crystal & space group & case & method & remark & result & lab value \\
\hline
CuZrGe & P$\bar{6}$2m & - & GGA-PBEsol & - & lowest optical phonon frequency at Γ (imaginary shown as negative) 115.3 cm⁻¹; basal-plane ρ$_{e}$-ph at room temperature 274.4 micro-ohm cm; e-ph resistivity at room temperature (I ∥ c) 58.30 micro-ohm cm; total EPC strength λ 0.624; mean free path l$_{e}$ of conduction electrons at room temperature 2.002 nm & - \\
barium disulfide & I4/mcm & - & LDA & - & atomic volume 25.9 A^3/atom & BaS2 (C2/c): volume = 29.04 Å³/atom (diffraction) \\
GaCsSe$_{2}$ & C2/c & at a pressure of 1 GPa & r²SCAN & without LO-TO splitting & ω$_{max}$(Γ) 292 cm⁻¹ & - \\
m-zirconium dioxide & - & under uniaxial strain of -3.6% in the [010] direction, other dimensions fixed & evGW0@r2SCAN & - & computed energy band gap 5.86 eV & unstrained ZrO2 (monoclinic, P21/c): band gap = 5.83 eV (direct) \\
BiCdLiF$_{6}$ & P3 & - & r²SCAN & - & lowest optical phonon frequency at Γ (imaginary shown as negative) 65.69 cm⁻¹; average electronic part of the relative permittivity 2.949; long-wavelength refractive index n$_{∞}$ averaged over polarisation directions 1.717; double refraction (n$_{e}$ − n$_{o}$) 0.045 & - \\
AlGaZn$_{3}$O$_{6}$ & R3m & - & GGA-PBEsol & without LO-TO splitting & ω$_{max}$(Γ) 700 cm⁻¹ & - \\
Ti6InSn & P-6m2 & - & SCAN+rVV10 & - & atomic volume 17.7 A^3/atom & - \\
Cu2SnS2Te & Imm2 & at 12 GPa & PET-OMat-S (machine-learned potential) & - & atomic volume 19.9 A^3/atom & - \\
Sn$_{2}$Zr & Cmcm & - & r²SCAN & - & atomic volume 23.1 A^3/atom & - \\
AuMoTi$_{2}$ & Ama2 & - & r²SCAN & - & resistivity ρ at 300 K 94.3 micro-ohm cm & - \\
AlCa$_{2}$Ba & P4/mmm & lattice fixed to that of BaCa$_{2}$Mg & r²SCAN & - & basal-plane ρ$_{e}$-ph at room temperature 52.48 micro-ohm cm; e-ph resistivity at room temperature (I ∥ c) 48.54 micro-ohm cm; total EPC strength λ 0.507; mean free path l$_{e}$ of conduction electrons at room temperature 3.812 nm & - \\
PtRh$_{2}$Ru & I$\bar{4}$m2 & - & GGA-PBEsol & - & heat of formation 0.00 eV per atom & - \\
Ge$_{3}$Si$_{2}$C & P3m1 & (10$\bar{1}$0)-plane biaxial strain: -0.5% & GGA-PBEsol & - & lowest optical phonon frequency at Γ (imaginary shown as negative) 67.18 cm⁻¹ & - \\
Ca2Mn4PbGe3 & Amm2 & - & r²SCAN & - & DOS near E$_{F}$ (about ±0.2 eV) 0.430 states/eV per atom; DOS spin polarization near E$_{F}$ -7.05 %; largest atomic spin magnetic moment 3.981 μB & - \\
B$_{2}$CSe & I$\bar{4}$2d & - & SevenNet-l3i5 (machine-learned potential) & - & lowest optical phonon frequency at Γ (imaginary shown as negative) 246.5 cm⁻¹ & - \\
NiMnTaTi & F$\bar{4}$3m & (001)-plane biaxial strain: +1% & GGA-PBEsol & - & atomic volume 13.5 A^3/atom & - \\
Sr2Cd2SiGe & P4mm & - & mBEEF & - & atomic volume 26.2 A^3/atom & - \\
PtNiNb & C2/c & - & PET-OMat-S (machine-learned potential) & - & bulk elastic modulus 211 GPa & - \\
Bi$_{7}$SbSe$_{12}$ & Pm & - & rVV10 & - & computed energy band gap 0.81 eV & - \\
Sn$_{2}$Au$_{2}$La & I4/mmm & - & MS0 & - & atomic volume 24.0 A^3/atom & - \\
NbSiAs & P4/nmm & (110)-plane biaxial strain: -1% & r2SCAN+rVV10 & - & computed energy band gap 0.00 eV & unstrained NbSiAs (PbFCl type, P4/nmm): band gap = 0 eV (a metal, no gap) \\
ordered Sr$_{0.5}$Ca$_{0.5}$YAu$_{2}$Zn$_{2}$ & C2/m & (001) plane strained biaxially by +2.4%, remaining dimensions unchanged & r²SCAN & - & mean nearest-neighbour (NN) spacing 2.817 Å; minimum distance from Zn to its nearest neighbors 2.614 Å; largest Zn–ligand distance in the first coordination shell 2.657 Å & - \\
PtHfSr & P4/nmm & - & HSE & - & heat of formation -0.78 eV per atom & - \\
CuK$_{2}$I & Cmcm & - & GGA-PBEsol & - & bulk elastic modulus 10 GPa & - \\